Computed values

* Cu2CrS4 (P-42m, No. 111), free-standing 2D crystal, 1-layer: rVV10 cleavage energy E_cl 0.37 J/m^2
* MgYPd2 (P4/mmm, No. 123): DFT (r2SCAN) volume 18.7 Å^3/atom
* antifluorite Li2S, (110)-oriented surface, 4.0 Å thick: HSE06@PBE calculated E_g 4.33 eV
* TlAlPo2 (I4/mcm, No. 140): vdW-DF-cx c44 18.88 GPa, Hill-averaged Poisson ratio 0.263, polycrystalline longitudinal elastic wave velocity v_l 2.427 km s⁻¹, isotropic aggregate V_S 1.377 km s⁻¹, Θ_D (elastic) 142.6 K
* CsRb2Ag3P2 (R-3m): DFT-PBEsol G_VRH 11.78 GPa, Young's modulus (Voigt–Reuss–Hill average) 30.68 GPa, c11 41.02 GPa, c12 13.30 GPa, c13 19.65 GPa, c33 47.99 GPa
* AgCrTiS4 (I212121), As substituting for S (next to 1 Ag, 2 Cr and 1 Ti), 1 in 16: mBEEF (remark: doubtful: it includes the strain energy of another functional's geometry) substitutional energy 2.15 eV
* ordered W0.5Mo0.5S1.5Se0.5 (C2/m, No. 12), free-standing 2D crystal, 3-layer slab: SCAN+rVV10 (remark: doubtful) ionization potential 5.15 eV
* BaPt3As (Cmcm, No. 63), (100)-oriented surface, 12.7 Å thick: hybrid DFT (HSE06) electron work function 3.58 eV
* La6In2C (Fm-3m, No. 225), neutral In-on-La antisite (InLa), vs. pure elements, 36 atoms/cell: hybrid DFT (HSE06) (remark: doubtful: it includes the strain energy of another functional's geometry) defect formation enthalpy ΔH_f 0.09 eV
* Ag7Cu2 (P-3m1, No. 164), Pb-on-Ag substitution (PbAg) (site 2 of 4), 1 out of 28: DFT (r2SCAN) electronic density of states near the Fermi level (within about 0.4 eV) 0.280 states/eV per atom
* Mg3Zn2In (P4/mmm), (110) surface, 9.2 Å film: r2SCAN+SOC electron work function 3.79 eV
* BiAs3 (R-3m, No. 166), (0001)-oriented surface, 3.7 Å thick: DFT (LDA) (remark: doubtful: it includes the strain energy of another functional's geometry) E_surf 0.32 J/m^2
* CaSb (P-62m, No. 189): optB86b-vdW calculated HOMO-LUMO energy gap ΔE_HL 0.000 eV
* ordered Mg0.2Zn0.2Cd0.6S0.2Te0.8 (Cc, No. 9): LC-ωPBE calculated E_g 6.24 eV
* Mg4NiZn (Fmmm), Au substituting for Zn, 1 in 4: DFT (r2SCAN) substitutional energy -1.24 eV
* Ag2Cu3NiSn2 (Pmm2, No. 25), neutral Ni-on-Cu antisite (NiCu) (next to 4 Ag, 4 Cu and 4 Sn), 32-atom supercell: BLYP electronic density of states near the Fermi level (within about 0.4 eV) 0.378 states/eV per atom
* ordered Sr1.5Ca0.5Zn, (110)-cut slab, thickness ≈ 8 Å, Ba substituted for the outermost Ca: DFT-PBEsol electron work function 2.69 eV
* Cd7Se5Te2 (I-4m2, No. 119), neutral Cd-on-Te antisite (CdTe), vs. pure elements, 28 atoms/cell: DFT (LDA) (remark: doubtful: it includes the strain energy of another functional's geometry) defect formation enthalpy ΔH_f 2.84 eV
* CaZn2GaSi (I-4m2, No. 119), (100)-oriented surface, 4.0 Å thick: hybrid DFT (HSE06) (remark: doubtful) electronic density of states near the Fermi level (within about 0.2 eV) 0.314 states/eV per atom
* chalcopyrite ZnGeP2 (I-42d, No. 122): PBEsol+U calculated max. energy gap near E_F 1.161 eV, calculated HOMO-LUMO energy gap ΔE_HL 1.161 eV [experiment: band gap = 2.0 eV (single crystal, absorption edge and electroreflectance)]
* Ba4SnS5 (I4/m, No. 87): DFT-PBEsol onset of the high-absorption region (α ≥ 10/μm) 1.675 eV, index of refraction n for 589 nm light 2.632, index of refraction n for 193 nm light 1.956, imaginary part of the refractive index at 193 nm 1.635
* MgPb7Se8 (C2/m): hybrid DFT (HSE06) calculated max. energy gap near E_F 0.988 eV, calculated HOMO-LUMO energy gap ΔE_HL 0.988 eV
* Ti5Mo (P-1, No. 2), (001)-oriented surface, 13.2 Å thick: r2SCAN+SOC electronic density of states near the Fermi level (within about 0.2 eV) 1.422 states/eV per atom
* chalcopyrite CuAlS2, P-on-Al substitution (PAl), 1 out of 8: hybrid DFT (HSE06) (remark: doubtful: it includes the strain energy of another functional's geometry) substitutional energy 4.62 eV
* DyOF (R-3m, No. 166), (0001)-oriented surface, 6.3 Å thick: hybrid DFT (HSE06) largest single-site spin moment (m_max) 4.913 μB
* Ti5Nb3C2N6 (Pm, No. 6), Hf-on-Nb substitution (HfNb) (next to 1 C and 5 N), 1 out of 6: hybrid DFT (HSE06) (remark: doubtful: it includes the strain energy of another functional's geometry) substitutional energy -1.19 eV
* Au5Ag (Amm2, No. 38), neutral O interstitial (O_i), 36-atom supercell: DFT (LDA) electronic density of states near the Fermi level (within about 0.4 eV) 0.297 states/eV per atom
* MnFe2Ni (P3m1, No. 156): DFT (r2SCAN) net spin moment 2.52 μB per atom
* Ir2Zn2Ga (P4/mbm, No. 127), neutral Zn monovacancy (VZn), 30-atom supercell: OFR2 electronic density of states near the Fermi level (within about 0.4 eV) 0.201 states/eV per atom
* NbIr3 (P63/mmc, No. 194): PET-OMat-S (machine-learned potential) volume 15.2 Å^3/atom [experiment: NbIr3 (Pm-3m): volume = 14.75 Å³/atom (diffraction)]
* CaH2F4 (Fddd, No. 70), (010)-oriented surface, 7.5 Å thick: hybrid DFT (HSE06) electron affinity χ 1.13 eV
* Mn2Fe3Ni2 (C2/m, No. 12), (100)-oriented surface, 14.8 Å thick: DFT (r2SCAN) (remark: not the ground state; doubtful: it includes the strain energy of another functional's geometry) E_surf 1.83 J/m^2